First-principles data

With r²SCAN+rVV10 with independent particles and G0W0's gap, we obtain for rhombohedral Bi$_2$Te$_3$ (r2SCAN+rVV10 optimized structure) an electronic permittivity of 24.4. As measured, it has an electronic permittivity of 85 (single crystal, in the basal plane, infrared optics). With revTPSS, we obtain for Pb4V2O4(Se2O5)(SeO3)4 (Fdd2) a volume of 15.5 Å³/atom. When it is measured, the volume is 15.07 Å³/atom (296 K, diffraction). With r²SCAN+D4, we obtain for B1 PbSe a static dielectric constant of 259.0. Experimentally, PbSe (Fm-3m) has a static permittivity of 280 (Lyddane-Sachs-Teller relation with measured phonon frequencies). Calculations on BaSm$_2$ZnO$_5$ (Pnma) with revPBE+D3 yield a formation energy of -2.81 eV/atom. With B3LYP, we obtain for ErAu (Pm-3m) a volume of 23.4 Å³/atom. Experimentally, it has a volume of 22.08 Å³/atom (diffraction). Calculations on defect chalcopyrite ZnGa$_2$Se$_4$ with r²SCAN+D4 yield a lattice constant a of 5.535 Å and a lattice constant c of 10.873 Å. In experiments on ZnGa2Se4 (I-4), a = 5.496, c = 10.99 Å (defect chalcopyrite, 298 K, structure assignment uncertain). With r²SCAN+rVV10, we obtain for scheelite-type PbWO$_4$ (I4$_1$/a) a cohesive energy of 5.92 eV per atom. With optB88-vdW, we obtain for β-MnS a formation energy of -0.72 eV/atom. As measured, it has a formation enthalpy of -47.6 kcal/mol (β, sphalerite, 298 K). With revPBE+D3, we obtain for K2NiF4-type Sr$_2$RuO$_4$ a net magnetic moment of 0.00 μB/atom. With PBE, we obtain for BaSnS$_2$ (P2$_1$/c) a lattice constant a of 6.175 Å, a lattice constant b of 12.501 Å and a cell angle β of 94.84 degrees. When it is measured, a = 6.092, b = 12.162, c = 6.246 Å (monoclinic, P21/c setting, powder XRD, on the paper's own axes). With B3LYP, we obtain for ThOTe (P4/nmm) (remark: it relaxed far from the starting structure) a volume of 38.9 Å³/atom. Experimentally, it has a volume of 21.27 Å³/atom (100 K, diffraction). Calculations on cubic Cs2AgInCl6 with B3LYP yield a calculated band gap of 2.78 eV.